DFT results

Task: estimate the DFT (r2SCAN) result for Na₂SrSe₂ (space group P3̄m1, #164) (-2% biaxial strain in the (11-20) plane).
Answer: atomic volume 27 A^3/atom

Task: estimate the SevenNet-0 (machine-learned potential) result for FeCo2Ni (space group I-4m2) (-1.6% biaxial strain in the (001) plane).
Answer: atomic volume 11 A^3/atom

Measurements on Ti5Ga3 (P63/mcm) find a volume of 16.55 Å³/atom (diffraction).
Task: estimate the DFT (r2SCAN) result for Ti5Ga3 (space group Cmmm).
Answer: atomic volume 16 A^3/atom

Experiment gives unstrained SnS (Pnma) a volume of 24.31 Å³/atom (diffraction).
Q: What does DFT (r2SCAN) give for TlI-type tin monosulfide (-1% biaxial strain in the (010) plane)?
A: The atomic volume is 24 A^3/atom.